Calculated properties

formula  symmetry  system  theory  remark  result  measured
CoC4N2H4Cl2  -  neutral N_C in a sheet, 26-atom simulation cell  HSE  doubtful  ionisation energy 5.58 eV  -
monoclinic Ga3N2P  C2  -  r²SCAN  -  mean atomic volume 13.9 Å^3/atom  -
orthorhombic potassium silver trifluoride(100) slab  Pnma  12.3 Å thick film  r²SCAN-L  doubtful: it includes the strain energy of another functional's geometry  surface energy σ 0.30 J/m2  -
tetragonal Ti2NbCo(110) slab  P4/mmm  8.5 Å thick film  r²SCAN  -  vacuum work function 4.14 eV  -
cubic MgLaZnIn(110) slab  F-43m  10.2 Å thick film  r²SCAN  -  vacuum work function 3.75 eV  -
tetragonal Pd2AuZn  P4/mmm  Cu_Au, 1 out of 8  r²SCAN  -  length of lattice vector a 2.952 Å; c-axis lattice parameter 6.840 Å; average distance from the dopant site to its 12 nearest neighbors 2.828 Å; relative change in volume per atom -1.041 %  -
Fe4Co4PtNi  P4mm  Cr substituting for Fe (site 1 of 4), 1 in 16  r²SCAN+rVV10  doubtful  total spin moment per cell 80.2 μB  -
monoclinic BaSbGaS4  P21/m  neutral V_S (site 2 of 3), 28-atom simulation cell  DD-RSH-CAM  -  calculated maximum gap around the Fermi energy 2.779 eV; calculated highest occupied to lowest unoccupied eigenvalue gap 2.779 eV  -
cubic MgIrRhAl  F-43m  neutral Al_Rh, 32-atom simulation cell  DFT-LDA  -  density of states N(E) averaged over approximately EF ± 0.4 eV 0.240 states/eV per atom  -
Au3Ag12In  P4/mmm  -  r²SCAN  -  density of states N(E) averaged over approximately EF ± 0.4 eV 0.266 states/eV per atom  -
tetragonal MgMoPd6  P4/mmm  neutral V_Mg, 32-atom cell, μi = μi(pure element)  r²SCAN  -  formation energy E_f 2.99 eV  -
monoclinic ZrCuAl2  C2/m  -  DFT-LDA  -  density of states N(E) averaged over approximately EF ± 0.4 eV 0.332 states/eV per atom  -
trigonal Fe3Co5  P3m1  Au_Co (site 1 of 5), 5% Au doping  GGA-PBEsol  doubtful  density of states N(E) averaged over approximately EF ± 0.4 eV 1.325 states/eV per atom; DOS spin polarization near EF -11.32 %; total spin moment per cell 38.3 μB; largest single-site spin moment (m_max) 2.252 μB  -
monoclinic Co2PtNi3Al6(100) slab  P2/m  12.2 Å thick film  GGA-PBEsol  -  net magnetization 0.04 μB per atom  -
Ti2InN MAX phase  -  Mg_In, 1 out of 8  MACE-MPA-0 (machine-learned potential)  -  substitutional energy 0.32 eV  -
orthorhombic PtGeS(010) slab  Pca21  11.8 Å thick film  GGA-PBEsol  -  electron affinity (EA) 4.41 eV  -
PbSnSSe  Cm  As substituting for Se (next to 2 Pb and 3 Sn), 1 in 6  SevenNet-0 (machine-learned potential)  doubtful: it includes the strain energy of another functional's geometry  substitutional energy 1.02 eV  -
Rb2MgHF3  -  (100)-oriented film, approximately 10 Å in thickness, {100}-oriented in the parent tetragonal frame, thallium in place of the outermost rubidium  r²SCAN  -  ionisation energy 5.34 eV  -
tetragonal CaAu2Si2(100) slab  I4/mmm  6.5 Å thick film  GGA-PBEsol  -  vacuum work function 4.23 eV  -
HHgOF  Pmn21  -  GGA-PBEsol  -  mean atomic volume 12.4 Å^3/atom  HHgOF (P212121): volume 12.59 Å³/atom (diffraction)
CaCuAs  P-6m2  (11-20) surface, 4.1 Å film  r²SCAN  -  electron affinity (EA) 3.04 eV  -
monoclinic Ga13Si2Al5B5As25  Cm  pair arrangement: intermediate  mBEEF  doubtful: it includes the strain energy of another functional's geometry  pair interaction energy E_int (negative values indicate attraction) 0.286 eV  -
orthorhombic LaTaN2O(010) slab  Pbcm  5.6 Å thick film  TM  -  ionisation energy 4.41 eV  -
wurtzite mercury(II) telluride  -  -  r²SCAN  -  C44 11.01 GPa; Poisson's ratio νH in the Hill approximation 0.348; polycrystalline P-wave velocity 2.732 km/s; transverse sound velocity vt of the polycrystalline aggregate 1.318 km/s; Debye characteristic temperature from elastic data 134.0 K  HgTe (F-43m): Poisson's ratio 0.35 (290 K, Hill average from single-crystal stiffnesses), longitudinal speed of sound 2.76 km/s (298 K), Debye temperature 141.5 K
tetragonal SmSF  P4/nmm  -  GGA-PBEsol  -  density of states N(E) averaged over approximately EF ± 0.4 eV 2.354 states/eV per atom; DOS spin polarization near EF 95.79 %; largest single-site spin moment (m_max) 5.133 μB  -
MoAl5  P6322  -  r²SCAN  -  length of lattice vector a 4.874 Å; c-axis lattice parameter 8.827 Å  a = 4.912, c = 8.86 Å (diffraction)
tetragonal ZrTiFe2  P4/mmm  -  OFR2  doubtful: the average over energy may be far from the value at the Fermi level itself, and can even change the other way  density of states N(E) averaged over approximately EF ± 0.4 eV 0.592 states/eV per atom  -
Ba3LaRuZnO8  Amm2  -  HSE  -  mean atomic volume 15.2 Å^3/atom  -
Sr2CuCrO3S  P4/nmm  (100) surface, 5.8 Å film  r²SCAN+rVV10  -  electron affinity (EA) 2.32 eV  -
tetragonal NbWMo3(110) slab  I4mm  6.7 Å thick film  r²SCAN  -  density of states N(E) averaged over approximately EF ± 0.2 eV 0.978 states/eV per atom  -
rhombohedral Sc8Si4TeSe3  R-3m  -  r²SCAN  -  mean atomic volume 21.3 Å^3/atom  -
triclinic Cu5Si2S7  P1  As_Si, 1 out of 4  r²SCAN+SOC  -  density of states N(E) averaged over approximately EF ± 0.4 eV 0.385 states/eV per atom  -